Simulation summary

r2SCAN+rVV10 run on Na2GeSe3 (Cmc21) finished: volumetric mass density = 3.48 g/cm^3, signed distance to the hull of all other phases (positive above) = 45 meV/atom, energy of cohesion = 3.25 eV per atom; vs expt.: Na2GeSe3 (monoclinic, second modification): density = 3.72 g/cm³ (calculated from lattice parameters, X-ray)
r2SCAN+D4 run on NbSeI (R3m) finished: volumetric mass density = 6.17 g/cm^3, signed distance to the hull of all other phases (positive above) = -33 meV/atom
PBE run on BaNi2(PO4)2 (R-3) finished: volumetric mass density = 4.58 g/cm^3, signed distance to the hull of all other phases (positive above) = 3 meV/atom, energy of cohesion = 5.33 eV per atom
r2SCAN run on ScRh2Al3 (P4/mmm) (remark: the magnetic order is undecided) finished: net magnetic moment μ = 0.09 Bohr magnetons per atom
r2SCAN+rVV10 run on BaBe2V2O8 (P-3) finished: net magnetic moment μ = 0.00 Bohr magnetons per atom
HSE06 under pressure (with PBEsol's cells and pressures) run on Rb2AgIrF6 (Fm-3m) finished: HSE06 volume deformation potential of the minimum direct band gap = -3.02 eV
HSE06 run on double perovskite Sr2CaWO6 (P21/c) finished: calculated Eg^dir = 4.75 eV, volumetric mass density = 5.94 g/cm^3, signed distance to the hull of all other phases (positive above) = -36 meV/atom; vs expt.: band gap = 3.6 eV (powder, diffuse reflectance)
an optimally tuned hybrid run on MgSiF6 (R-3) finished: calculated E_gap = 14.24 eV
r2SCAN+rVV10 run on AgGaP2Se6 (P-31c) finished: volumetric mass density = 5.03 g/cm^3, signed distance to the hull of all other phases (positive above) = 6 meV/atom, energy of cohesion = 3.22 eV per atom; vs expt.: AgGaP2Se6 (β, trigonal): density = 5.05 g/cm³ (calculated from lattice parameters, X-ray density)
PBE run on Ge(TeO3)2 (P21/c) finished: volumetric mass density = 4.91 g/cm^3, signed distance to the hull of all other phases (positive above) = -11 meV/atom, energy of cohesion = 4.23 eV per atom
r2SCAN+rVV10 run on Na5AuSb2 (Pmma) finished: shear modulus G = 16 GPa, Young's modulus = 40 GPa
r2SCAN+U run on K2Cr3F9 (P1) finished: maximum on-site magnetic moment = 3.04 μ_B, saturation magnetisation μ_0M_s = 0.64 T, magnetic energy difference ΔE = E_other − EFM (lowest-energy other order) = 8 meV per magnetic atom
r2SCAN+rVV10 run on ordered In0.2Al0.8As (Cc) finished: volume per atom = 23.7 Å³ per atom
HSE06 run on BaPa2O6 (P-3m1) finished: calculated Eg^dir = 5.02 eV
r2SCAN+U run on KCuMn2O6 (Cmcm) (remark: the magnetic order is undecided) finished: maximum on-site magnetic moment = 2.68 μ_B, saturation magnetisation μ_0M_s = 0.34 T, magnetic energy difference ΔE = E_other − EFM (lowest-energy other order) = -73 meV per magnetic atom
r2SCAN run on Na2Ba(O2)2 (I-42d) finished: calculated Eg^dir = 3.63 eV
r2SCAN+rVV10 run on AgAuHgP2 (Cmcm) finished: Young's modulus = 57 GPa
r2SCAN run on CdB6O10 (C2) finished: net magnetic moment μ = 0.00 Bohr magnetons per atom
G0W0@r2SCAN run on BPO4 (P1), start: r²SCAN finished: min. Eg^dir (G0W0, r2SCAN start) = 11.20 eV, energy difference between the lowest direct and fundamental quasiparticle gaps (G₀W₀, r²SCAN starting point) = 0.21 eV
rev-vdW-DF2 run on BiAuS2 (C2/m) finished: ΔEf = -0.20 eV per atom
HSE06 run on LiLu2SbO6 (P1) finished: ΔEf = -2.69 eV per atom
HSE06 run on Cs2LiVO4 (F-43m) finished: calculated Eg^dir = 5.45 eV
r2SCAN+D3 run on BaSr3SbI5 (Cm) finished: net magnetic moment μ = 0.00 Bohr magnetons per atom
r2SCAN run on Rb2KInH6 (Fm-3m) finished: ΔEf = -0.18 eV per atom
r2SCAN+U run on InTaO3 (R-3) finished: net magnetic moment μ = 0.00 Bohr magnetons per atom
r2SCAN run on BaSr2Zr2O7 (I4/mmm) finished: net magnetic moment μ = 0.00 Bohr magnetons per atom
r2SCAN run on β-KSiH3 (Pnma) finished: ΔEf = -0.18 eV per atom
PBE run on MgMn2O4 (Imma) finished: volumetric mass density = 4.45 g/cm^3, signed distance to the hull of all other phases (positive above) = 13 meV/atom, energy of cohesion = 5.07 eV per atom, density of states at the Fermi level = 0.04 per eV per atom
HSE06 run on beta-BiI finished: calculated Eg^dir = 1.19 eV; vs expt.: band gap = 0.12 eV (at 316 K, by angle-resolved photoemission, on a single crystal)
r2SCAN+rVV10 run on K2PdBr3F3 (R3m) finished: volumetric mass density = 3.66 g/cm^3, signed distance to the hull of all other phases (positive above) = 88 meV/atom, energy of cohesion = 3.14 eV per atom
r2SCAN run on Ti2VGeB4 (P3m1) finished: shear modulus G = 175 GPa, Young's modulus = 415 GPa
HSE06 run on KMn4AsS3 (Amm2) finished: Heyd–Scuseria–Ernzerhof (HSE06) energy gap Eg = 2.27 eV